First-principles data

Crystal  Symmetry  System  Method  Remark  Result  lab value
ordered Ta₀.₅Nb₀.₅WRu₂Co₄  I4mm  -  PBEsol  -  density of states within about 0.4 eV of the Fermi level 0.929 states/eV per atom  -
Ba₂Lu₄O₉Sr  R32  5 GPa  r2SCAN  -  calculated smallest direct gap 3.620 eV  -
SiW  P2₁3  +4.5% strain along the [111] axis, no transverse cell relaxation  rMGGAC  -  density of states within about 0.2 eV of the Fermi level 0.562 states/eV per atom  -
InB4P2As3  Imm2  -  PBEsol  -  formation energy 0.01 eV/atom  -
CaCl₂O₆  C2/c  -  PBEsol  -  volume 14.0 Å³/atom  -
AlCu₆Ti  Pmm2  -  EAM (force field)  doubtful: it relaxed to a cell whose proportions differ from the given one's by over 8%  lowest optical phonon at the zone centre (negative if imaginary) 67.03 cm⁻¹  -
BFeNi₂  Pnma  (001)-plane biaxial strain: +1.5%, cell clamped out of plane  PBEsol  -  net magnetic moment 0.70 μB/atom  -
MnO₆PbW  P312  up-up-down-down magnetic structure  HSE06  -  calculated band gap 2.06 eV  -
δ-H₂Ti  -  -  PET-MAD-S 1.6 (machine-learned potential)  -  volume 7.2 Å³/atom  volume 7.25 Å³/atom (diffraction)
ordered Hg₀.₂Mg₀.₄Zn₀.₄S₀.₂Te₀.₈  P1  -  SevenNet-0 (machine-learned potential)  -  shear modulus (Hill average) 12.77 GPa; Young's modulus (Hill average) 34.60 GPa; Poisson's ratio (Hill average) 0.355; longitudinal speed of sound in a polycrystal 3.359 km/s; transverse speed of sound in a polycrystal 1.593 km/s; elastic Debye temperature 170.9 K  -
AlMnO₈Sb₂  Cmmm  -  PET-OMat-S (machine-learned potential)  -  volume 11.2 Å³/atom  -
AgCu₄NiSn₂  Pmm2  -1% [010] uniaxial strain  PBEsol  -  volume 14.3 Å³/atom  -
AgCu₄Pd  F-43m  in the PdCu₄In lattice  rVV10  -  calculated band gap 0.00 eV  -
ZnGa2SeTe3  C2  -  PBEsol+D3(BJ)  doubtful  hole mass (harmonic mean over directions) 0.229 m_e  -
C₃H₅AuClN  P2₁/m  2 GPa  rVV10  -  volume 10.9 Å³/atom  -
stannite-type Cu₂Se₄SnZn  -  +4.5% shear deformation between [110] and [001]  B3PW91  doubtful: the step to a band edge, which was taken from another method's bands, may not hold here  calculated band gap 0.79 eV  unstrained Cu2Se4SnZn (kesterite, I-4): band gap 1.0 eV (approximate value)